First-principles data

| Formula | Symmetry | System | Functional | Remark | Highest optical phonon frequency at Γ [cm⁻¹] | measured |
|---|---|---|---|---|---|---|
| PdLaSb | F-43m, #216 | at the lattice parameters of ErPdSb | r2SCAN meta-GGA | without LO-TO splitting | 180 | - |
| SiP | P-3m1 | -1% biaxial strain in the (0001) plane | rev-vdW-DF2 | without LO-TO splitting | 550 | unstrained SiP (Cmc21): highest zone-centre phonon = 554 cm⁻¹ (polarised Raman) |
| RhAgRb2F6 | Fm-3m, #225 | - | GGA-PBEsol | without LO-TO splitting | 504 | - |
| AuPdSc2 | P4/mmm, #123 | - | GGA-PBEsol | without LO-TO splitting | 265 | - |
| Sn3Ba2O8 | C2/m, #12 | +0.75% (001) biaxial strain | HSE06 hybrid DFT | without LO-TO splitting | 628 | - |
| VHfSi2O7 | C2, #5 | at 4.5 GPa | GGA-PBEsol | without LO-TO splitting | 1188 | - |
| mercury peroxide (HgO2) | Pa-3, #205 | at 15 GPa | BEEF-vdW | without LO-TO splitting | 813 | - |
| half-Heusler CoZrAs | - | - | HSE06 hybrid DFT | without LO-TO splitting | 258 | - |
| CuNiZr4 | I422, #97 | - | EAM (force field) | without LO-TO splitting | 263 | - |
| W2AlC2 | Immm, #71 | - | GGA-PBEsol | without LO-TO splitting | 712 | - |
| AlIr2Sr2Si | P4mm, #99 | -4.5% (001) biaxial strain | GGA-PBEsol | without LO-TO splitting | 395 | - |
| MgCaTe2 | R-3m, #166 | - | PET-OMAD-S (machine-learned potential) | without LO-TO splitting | 250 | - |
| TlLi3 | Fm-3m, #225 | at 1.5 GPa | r2SCAN meta-GGA | without LO-TO splitting | 368 | - |
| B8 aluminum arsenide | - | +1.2% (0001) biaxial strain | optB88-vdW | without LO-TO splitting | 383 | unstrained AlAs (zinc blende, F-43m): highest zone-centre phonon = 363 cm⁻¹ (Raman) |
| SrAuSn3 | I4mm | - | PET-OMAD-S (machine-learned potential) | without LO-TO splitting | 171 | - |
| B20 iron monosilicide | - | - | MACE-MPA-0 (machine-learned potential) | without LO-TO splitting | 382 | highest zone-centre phonon = 436 cm⁻¹ (cubic B20, Raman scattering) |